According to PBE, an anti-NiAs-type RhB(10-10) slab (film 5.8 angstroms in thickness) (remark: doubtful: it includes the strain energy of another functional's geometry) has a surface formation energy of 2.34 J/m². According to LDA, 2H-GaS has a computed largest Eg near the Fermi energy of 1.357 eV and a computed E_gap (HOMO-LUMO) of 1.357 eV. As measured, it has a band gap of 2.5 eV. At the LDA level, Li4 O4 Si1 (Cmcm) shows a computed bandgap energy of 5.60 eV. According to r²SCAN+rVV10, Mo1 Nb1 S4 (P-6m2) has a density of states within about 0.4 eV of the Fermi energy of 0.351 states/eV per atom. According to LDA, a 2D form of orthorhombic SnSe (Pnma) (3-layer-thick film) has an ionization energy of 4.62 eV. Measurements on SnSe (orthorhombic (GeS-type, Pnma)) find an ionisation energy of 4.92 eV ((100) face, XPS secondary cut-off). At the PBE+D3(BJ) level, a 2D form of As1 Br1 Cu1 Zn1 (R3m) (4-layer-thick film) shows a ⟨dNN⟩ of 2.420 angstrom, a geometric thickness (center to center of the outermost atoms) of 24.83 angstrom and a mean interlayer spacing ⟨d⟩ of 7.001 angstrom. At the PBE level, B2 In1 O6 V1 (R-3) shows a V/N of 10.0 Å3/atom. At the PBE level, neutral N on the C site in C1 Ca1 N2 (R-3m) (supercell of 32 atoms) shows a mean outward NN displacement Δr around the defect of -0.004 angstrom and a maximum host-atom displacement of 0.018 angstrom. According to PBEsol, ordered Al0.5In0.5P0.5As0.5 (I2_12_12_1) has a calculated density of 4.286 g/cm3, a ⟨dNN⟩ of 2.444 angstrom, an a of 5.770 angstrom, a lattice parameter b of 5.775 angstrom, a lattice parameter c of 11.52 angstrom and a mean bond length at the In site for 4-fold coordination of 2.587 angstrom. At the EAM (force field) level, an Al3 Ni1(11-20) slab (R-3m) (film 5.6 angstroms in thickness) shows a surface formation energy of 1.31 J/m². According to PET-OMat-S (machine-learned potential), Ca3CdN2I2 (Cmm2) has a B0 of 31 GPa. According to r²SCAN, a layered LiTiO2(11-20) slab (film 5.8 angstroms in thickness) has a surface formation energy of 1.85 J/m². According to MACE-MPA-0+D3(BJ) (machine-learned potential), Ga2 In1 O6 Sc1 (R3) has a shear modulus (VRH average) of 75.21 GPa, an aggregate Young's modulus Y (VRH) of 198.6 GPa, a frequency of the highest optical mode at Γ in the computed cell of 644.1 cm⁻¹, an excess enthalpy over a mechanical mixture of R-3 GaInO3 and R-3 GaScO3 of 5.603 meV/atom, a Hill-averaged Poisson ratio of 0.320 and a longitudinal wave speed cL in a polycrystal of 6.926 km/s. At the vdW-DF-C09 level, a Lu1 Na1 O2(0 0 1) slab (I4_1/amd) (film 7.5 angstroms in thickness) shows an electron affinity (EA) of 1.16 eV. At the PBE0@PBE level, a rocksalt TlBr(0 0 1) slab (Fm-3m) (film 13.5 angstroms in thickness) shows a computed direct band gap of 4.178 eV. Experimentally, bulk TlBr (Pm-3m) has a smallest direct gap of 3.02 eV. According to r²SCAN, an ordered W0.5Mo0.5(0 0 1) slab (P2_1/m) (film 10.3 angstroms in thickness) has a computed bandgap energy of 0.00 eV. At the PBE level, C1 N2 Ta6 (P-31m) shows a V/N of 13.6 Å3/atom. At the PBEsol level, a Co1 Ge1 Pt1 Si1(1 0 0) slab (P2_1) (film 9.5 angstroms in thickness) shows an E_vac − EF of 4.71 eV. At the PBEsol level, a (100) film of SrCdGeTe4 (about 13 Å thick (on the ordered crystal's own axes)) shows an ionization energy of 5.43 eV. According to PBEsol, a Cu1 Ti1(11-20) slab (P-6m2) (film 4.0 angstroms in thickness) has an E_vac − EF of 3.67 eV. At the PBEsol level, the neutral O interstitial in B8 Cr1 W1 (C2/m) (supercell of 30 atoms) shows a density of states within about 0.4 eV of the Fermi energy of 0.148 states/eV per atom. At the PBE level, a Cr1 Pt4 V1(1 0 0) slab (C2/m) (film 8.4 angstroms in thickness) (remark: not the ground state) shows an E_vac − EF of 4.99 eV. At the PBE level, a delta′-NbN(10-10) slab (P6_3/mmc) (film 5.2 angstroms in thickness) shows an E_vac − EF of 3.52 eV. Experiment gives NbN (phase not stated) a work function of 3.92 eV. According to HSE06, an O2 Ti1(10-11) slab (P6_222) (film 7.8 angstroms in thickness) has an electron affinity (EA) of 3.88 eV. In the lab, O2 Ti1 (phase not stated) shows an electron affinity of 3.9 eV.